With r2SCAN+D3(BJ), we obtain for AlB5As6 (#38) (external pressure of 2 GPa) (remark: doubtful) a density of states within about 0.4 eV of the Fermi level of 0.075 states/eV per atom.
With HSE06@PBE, we obtain for GaAlO3 (gallium aluminum oxide) (#155) (uniaxially strained by +3.6% along [0001]) a calculated band gap of 5.24 eV. Experiment gives GaAlO3 (alloy, R-3c) a band gap of 6.45 eV (film, XPS energy-loss onset).